Calculated properties

With r2SCAN+rVV10, we obtain for Ag3CuS2 [I41/amd] an a-axis length of 8.148 Å and a c lattice constant of 12.733 Å. As measured, it has a = 8.637, c = 11.769 Å (powder XRD).
Calculations on rock-salt lead selenide with AM05 yield an a-axis length of 6.116 Å. In experiments on it, a = 6.124 Å (halite, 298 K).
With r2SCAN+rVV10, we obtain for orthorhombic strontium zirconate [Pnma] an atomization energy per atom of 6.95 eV per atom.
With PBE, we obtain for skutterudite rhodium triarsenide a formation energy of -0.4 eV per atom.